Calculated properties

- BiSbTe₃ (R3m, rhombohedral): rev-vdW-DF2 (remark: without LO-TO splitting) highest Γ-point phonon frequency 154 cm^-1 [experiment: BiSbTe3 (alloy, R-3m): highest zone-centre phonon 155.5 cm⁻¹ (Raman)]
- titanium orthosilicate (TiSiO₄) (Cmmm, orthorhombic): r2SCAN meta-GGA (remark: without LO-TO splitting) highest Γ-point phonon frequency 874 cm^-1
- rock-salt gallium(III) nitride (Fm-3m, cubic), -4.5% isotropic strain within the (001) plane: SevenNet-0+D3(BJ) (machine-learned potential) (remark: without LO-TO splitting) highest Γ-point phonon frequency 432 cm^-1 [experiment: unstrained GaN (F-43m): highest zone-centre phonon 552 cm⁻¹]
- NbSSe, sheet, +2% biaxial strain in its plane: GFN1-xTB (tight binding) (remark: without LO-TO splitting) highest Γ-point phonon frequency 308 cm^-1
- Mg₄GeHfO₈ (P3m1, trigonal): MACE-MPA-0 (machine-learned potential) (remark: without LO-TO splitting) highest Γ-point phonon frequency 724 cm^-1
- SiGe (R-3m, rhombohedral), +3% (10-10) biaxial strain, out-of-plane dimension fixed: GFN1-xTB (tight binding) (remark: without LO-TO splitting) highest Γ-point phonon frequency 390 cm^-1 [experiment: Si0.5Ge0.5 (diamond-type random alloy, Fd-3m): highest zone-centre phonon 490 cm⁻¹ (film, 300 K, Raman scattering)]
- Cd2SeTe (R3m), +2% biaxial strain in the (0001) plane, other dimensions held: Stillinger-Weber (force field) (remark: without LO-TO splitting) highest Γ-point phonon frequency 233 cm^-1
- wurtzite zinc(II) oxide (P6₃mc, hexagonal), -0.5% strain applied along the [11-20] axis: PET-MAD-S 1.6 (machine-learned potential) (remark: without LO-TO splitting) highest Γ-point phonon frequency 545 cm^-1 [experiment: ZnO (P63mc): highest zone-centre phonon 552 cm⁻¹ (the silent B1 mode, at 10 K, by inelastic neutron scattering, on a single crystal)]
- gallium(II) sulfide (GaS), 2D slab, +1.6% in-plane uniaxial strain perpendicular to the shortest lattice vector: GGA-PBE (remark: without LO-TO splitting) highest Γ-point phonon frequency 344 cm^-1
- CdHgSTe (P3m1), -1.5% biaxial strain in the (0001) plane: vdW-DF-C09 (remark: without LO-TO splitting) highest Γ-point phonon frequency 270 cm^-1
- In₄PAs₃ (P-43m, cubic), +1.6% strain applied along the [111] axis: DFT-LDA (remark: without LO-TO splitting) highest Γ-point phonon frequency 302 cm^-1
- AlSc₂N₃ (Immm, orthorhombic), +1.5% isotropic strain within the (001) plane: r2SCAN meta-GGA (remark: without LO-TO splitting) highest Γ-point phonon frequency 625 cm^-1